Calculated properties

## KSrCO3F [P-6m2], -1% isotropic strain within the (0001) plane
GLLB-SC results
computed bandgap energy: 8.8 eV
measured: unstrained KSrCO3F (P-6m2): optical gap 6.36 eV (single crystal, UV transmission cut-off wavelength)

## Cs2AuH5 [I4mm]
HSE06 results
computed bandgap energy: 2.3 eV

## ordered Mg0.2Cd0.4Zn0.4S [Imm2], +1% isotropic strain within the (001) plane
LDA results
computed bandgap energy: 1.4 eV

## Rh [P63/mmc], +2% biaxial (0001) strain at constant perpendicular cell length
PBEsol results
computed bandgap energy: 0.0 eV
measured: unstrained Rh (Fm-3m): band gap 0 eV (a metal, no gap)

## ZnSi [Pnma], with the lattice vectors of MgSi
r2SCAN results
computed bandgap energy: 0.0 eV

## Ca2MgNBi [P4/mmm], on the lattice of Ca2MgNSb
LDA results
computed bandgap energy: 0.0 eV

## LiAgGa2Se4 [I-42m], with the lattice vectors of LiAgGa2S4
BEEF-vdW results
computed bandgap energy: 1.2 eV
measured: unstrained Li0.5Ag0.5GaSe2 (alloy, I-42d): band gap 2.2 eV

## LuPd4In [F-43m], with the lattice vectors of LuCu4In
PBEsol results
computed bandgap energy: 0.0 eV

## CoPdNi4 [F-43m]
r2SCAN results
computed bandgap energy: 0.0 eV

## YRhSi [P4/nmm]
PBEsol results
computed bandgap energy: 0.0 eV

## w-BN, +0.5% isotropic strain within the (11-20) plane
TASK results
computed bandgap energy: 6.3 eV
measured: unstrained BN (hexagonal, P63/mmc): band gap 5.8 eV (direct)

## PdC2 [Pa-3]
PBEsol results
computed bandgap energy: 0.0 eV

## CsYTeSe [R3m]
evGW0@PBEsol results
computed bandgap energy: 2.6 eV

## ordered In0.5Al1.5NAs [P3m1]
r²SCAN+D3(BJ) results
computed bandgap energy: 0.0 eV

## Ti2NbAu [P4/mmm], on the lattice of Zr2NbAu
r²SCAN+SOC results
computed bandgap energy: 0.0 eV

## TiSiC2 [P-4m2], -2% [001] uniaxial strain
HSE12s results
computed bandgap energy: 1.1 eV

## Sr2CN2Cl2 [C2/m]
TPSSh results
computed bandgap energy: 5.3 eV

## CaBi2O6 [P-31m]
DSH results
computed bandgap energy: 4.0 eV

## Rh2SbAsSe2 [P21]
DD-r²SCANH+SOC results
computed bandgap energy: 0.9 eV

## Al4N3P [Pm], -1.5% isotropic strain within the (001) plane
LDA results
computed bandgap energy: 0.5 eV

## RhAsTe [Pmn21]
LDA results
computed bandgap energy: 0.0 eV

## KSeO2H [P21/m], with the lattice vectors of KSeO2F
PBEsol results
computed bandgap energy: 2.5 eV

## Sc6Zn2HgAl3 [Cmmm]
HSE06 results
computed bandgap energy: 0.0 eV

## LiO [P-62m], under 6 GPa pressure
r2SCAN results
computed bandgap energy: 2.5 eV
measured: LiO (P63/mmc) at ambient pressure: optical gap 3.0 eV (powder, 295 K, UV/Vis diffuse reflectance)